DFT results

## BaNiS2 (P4/nmm), (001) surface, 8.8 Å film
LDA results
calculated energy gap: 0.00 eV

## monoclinic Ga3Al2AsSb4 (Cm)
r2SCAN results
calculated energy gap: 0.99 eV

## Cd2SeTe (P3m1), (11-20) surface, 6.8 Å film
HSEsol results
calculated energy gap: 2.41 eV

## monoclinic Sc2InN3 (C2/m), (100) face, 13.6 Å thick film
PBEsol results
calculated energy gap: 0.73 eV

## aragonite-type lead carbonate
HSE06@PBE results
calculated energy gap: 4.85 eV
experimental value: band gap = 4.4 eV

## tetragonal SrCaPCl (P4/mmm), (110) face, 9.1 Å thick film
HSE06 results
calculated energy gap: 1.65 eV

## ilmenite nickel(II) titanate (R-3), (0001) face, 9.2 Å thick film
PBEsol+U results
calculated energy gap: 2.57 eV

## calcite-type scandium borate
B3LYP results
calculated energy gap: 6.39 eV

## CrSn2, (0001) thin film, t ≈ 7 Å, outermost Cr atoms replaced with Mo
PBEsol results
calculated energy gap: 0.00 eV

## Al3Ga5Te4Se2S2, 2D form
PBE+D3 results
calculated energy gap: 1.71 eV

## ε-indium monoselenide, 2D form, 3-layer
HSE06@PBE results
calculated energy gap: 1.37 eV
experimental value: InSe (P-6m2): optical gap = 1.9 eV (film, 2 layers, 300 K, photoluminescence)

## tetragonal NiIn2 (I4/mcm), (101) face, 10.5 Å thick film
PBE results
calculated energy gap: 0.00 eV

## orthorhombic titanium orthosilicate (TiSiO4) (Imm2), (110) face, 9.7 Å thick film
PBEsol results
calculated energy gap: 0.85 eV

## Mg3As2P4 (P-43m)
WC results
calculated energy gap: 0.00 eV

## rhombohedral GeSb2Se2Te2 (R3m), 2D form, 1 monolayer
HSE03 results
calculated energy gap: 0.74 eV

## wulfenite (PbMoO4) (I41/a)
B3LYP results
calculated energy gap: 4.18 eV